Calculated properties

Ta3Nb2C5 (I4/mmm)
functional: MACE-MPA-0 (machine-learned potential)
bulk modulus B0: 366 GPa

wurtzite GaAs (P63mc), Fe substituting for Ga, 25% Fe
functional: PBE
remark: doubtful: the moment doesn't fit the electron count, so bands are partly filled on this k-mesh
calculated gap between the highest occupied and lowest unoccupied levels: 0.000 eV

orthorhombic tridymite (SiO2) (C2221), (110) surface, 13.2 Å film
functional: PBE+D3
calculated minimum direct band gap: 1.439 eV
lab value: bulk SiO2 (P42/mnm): optical gap = 8.75 eV (single crystal, 290 K, optical absorption threshold)

orthorhombic CrB, neutral H_i, 24-atom simulation cell, Cr-rich chemical potentials
functional: MACE-MPA-0 (machine-learned potential)
E_f: 0.75 eV

TaSi2 (tantalum silicide), film, in (0001) orientation,, thickness: approx. 9 Å
functional: PBEsol
unit cell dimension a: 4.769 Å
b: 8.260 Å
average nearest-neighbor distance ⟨dNN⟩: 2.577 Å
thickness d from the bottommost to the topmost atom: 6.718 Å

intermetallic Th2Sn3Bi3 (#166), Pb_Sn, substituted fraction x = 1/12
functional: r²SCAN+SOC
remark: doubtful: it includes the strain energy of another functional's geometry
substitutional energy: 0.01 eV

SnO2 (P3221), (0001) surface, 6.3 Å film
functional: PBEsol
average nearest-neighbor distance ⟨dNN⟩: 1.974 Å
film thickness (nucleus to nucleus): 3.143 Å
closest atom–atom distance: 1.924 Å

RhCu (P-6m2)
functional: r²SCAN+rVV10
calculated band-gap energy: 0.00 eV

AlGa3P4 (aluminum gallium phosphide) (#215), Fe_Al, substituted fraction x = 1/4
functional: PBEsol
remark: doubtful
substitutional energy: 2.24 eV

Ta2O5 (tantalum oxide) (#59), (010) surface plane, 19.5 Å thick film
functional: PBEsol
calculated band-gap energy: 0.91 eV
lab value: bulk Ta2O5 (phase not stated): band gap = 3.9 eV

In3GaP4 (indium gallium phosphide) (#8), (010) surface plane, 6.1 Å thick film
functional: PBEsol
surface energy per unit area: 0.75 J/m^2

HfGeO4(100) surface (#65), 9.8 Å thick film
functional: revTPSS
valence band maximum below the vacuum level: 7.70 eV

intermetallic CoFe(11-20) surface (#166), 8.9 Å thick film
functional: PBE
net magnetization: 2.20 μB/atom

bcc Fe (Im-3m), (001) surface, 11.3 Å film
functional: EAM (force field)
surface energy per unit area: 1.79 J/m^2
lab value: Fe (δ, Im-3m): mean surface energy = 2.08 J/m² (polycrystal)

Cr4O4Br3Cl, ultrathin sheet
functional: HSEsol
largest on-site spin moment: 2.463 μ_B

ScPdSb, (110) film, about 9 Å thick (on the ordered crystal's own axes), with Cd for the outermost Sb
functional: PBEsol
workfunction: 3.96 eV

α-Bi2Pd(001) surface (#12), 16.8 Å thick film
functional: PBE
workfunction: 4.10 eV

CsRbSnBr3I3 (#5)
functional: r2SCAN
calculated band-gap energy: 0.62 eV

SrAuSi3 (strontium gold silicide) (#107), Pd_Au, at a (001) biaxial strain of +0.75% (ordered structure's axes), site fraction 1/9
functional: r2SCAN
density of electronic states g(E) within roughly 0.4 eV on either side of the Fermi level: 0.249 states/eV per atom

BiSbTe3, sheet
functional: LDA+SOC
electron affinity χ: 5.07 eV

Mg3Cd5Se2Te6 (#8), As_Te (site 6 of 6), substituted fraction x = 1/18
functional: PBE
remark: doubtful
net spin magnetic moment per cell: 0.248 μ_B
largest on-site spin moment: 0.075 μ_B

Mn2Sb (manganese antimonide) (#129)
functional: PBEsol
remark: not the ground state
net magnetization: 1.65 μB/atom
lab value: saturation moment per atom = 0.627 μB (tetragonal)

Ga3AlIn2N6 (gallium aluminum indium nitride) (#157), (10-10) surface plane, 14.8 Å thick film
functional: PBEsol
surface energy per unit area: 1.60 J/m^2

InGa2AlSb3As (#8)
functional: r2SCAN
density ρ: 5.178 g cm⁻³
average nearest-neighbor distance ⟨dNN⟩: 2.590 Å
unit cell dimension a: 14.43 Å
b: 4.336 Å
lattice parameter c: 7.509 Å
β (conventional cell): 99.97 °